Computed values

r2SCAN run on monoclinic Fe1 Ge7 Mn8 N16 (No. 3) finished: bulk modulus B = 167 GPa
PBEsol run on orthorhombic Ag2 Cs1 Se1 Ta1 Te3 (No. 40) finished: bulk modulus B = 18 GPa
r2SCAN run on tetragonal Mn3 P1 (No. 107) finished: bulk modulus B = 89 GPa
r2SCAN run on orthorhombic Bi2 Cs1 Rb1 (No. 19) finished: bulk modulus B = 10 GPa
r2SCAN run on Ta2MoN3 (P-62m) finished: bulk modulus B = 357 GPa
r2SCAN+rVV10 run on orthorhombic In3 Na1 Rb2 Te6 (No. 72) finished: bulk modulus B = 21 GPa
r2SCAN+rVV10 run on cubic As4 In6 Se4 Zn1 (No. 216) finished: bulk modulus B = 49 GPa
r2SCAN run on orthorhombic Bi2 Ca1 Hf1 La2 O4 (No. 38) finished: bulk modulus B = 65 GPa
r2SCAN run on Na3AlAs2 (Ibam) finished: bulk modulus B = 25 GPa
r2SCAN run on MnNi4Al3 (Im-3m) finished: bulk modulus B = 170 GPa
r2SCAN run on hexagonal GeSb₂Te₄ (No. 166) finished: bulk modulus B = 24 GPa
r2SCAN+rVV10 run on hexagonal H2 Mo1 N2 (No. 194) finished: bulk modulus B = 93 GPa
r2SCAN run on PdPt2S3 (Pmmm) finished: bulk modulus B = 131 GPa
r2SCAN run on Sc3B5C (P-62m) finished: bulk modulus B = 208 GPa
r2SCAN run on LiSi11B6 (Pmna) finished: bulk modulus B = 106 GPa
r2SCAN run on cubic Co1 Mn4 Pd3 (No. 229) finished: bulk modulus B = 148 GPa
r2SCAN+rVV10 run on orthorhombic Br4 O3 Os2 (No. 47) finished: bulk modulus B = 63 GPa
r2SCAN run on tetragonal Ag1 Ga1 Hg2 S4 (No. 121) finished: bulk modulus B = 63 GPa
r2SCAN+rVV10 run on PbBi4Se (P3m1) finished: bulk modulus B = 33 GPa
r2SCAN run on tetragonal N1 Ru1 Sc2 (No. 107) finished: bulk modulus B = 167 GPa
r2SCAN+rVV10 run on tetragonal B1 Cu1 Te2 (No. 122) finished: bulk modulus B = 79 GPa
r2SCAN+U run on orthorhombic O9 P2 V2 (No. 60) finished: bulk modulus B = 73 GPa
r2SCAN+U run on TiV5O8 (Cm) finished: bulk modulus B = 193 GPa
r2SCAN run on trigonal Bi1 Sn1 Te1 (No. 164) finished: bulk modulus B = 42 GPa
r2SCAN+U run on monoclinic Ni3 O16 Zn10 (No. 10) finished: bulk modulus B = 147 GPa
r2SCAN+rVV10 run on orthorhombic Cl2 Cs2 F2 Ge1 (No. 42) finished: bulk modulus B = 18 GPa
PBEsol run on tetragonal Ba1 Ga1 Mg1 Na1 Se4 (No. 82) finished: bulk modulus B = 37 GPa
r2SCAN+U run on orthorhombic Ca2 O4 V1 (No. 55) finished: bulk modulus B = 144 GPa
r2SCAN run on orthorhombic Ti1 Zr1 (No. 38) finished: bulk modulus B = 103 GPa; vs experimental value: Ti1 Zr1 (alloy, P63/mmc): bulk modulus = 93.4 GPa (298 K, ultrasonic sound velocities)
r2SCAN run on Cr2BeSi3 (P3112) finished: bulk modulus B = 182 GPa
r2SCAN run on triclinic Hf15 O31 Sr1 (No. 1) finished: bulk modulus B = 199 GPa
r2SCAN+U run on orthorhombic Cr2 Nb1 O14 Sb1 Y4 (No. 17) finished: bulk modulus B = 186 GPa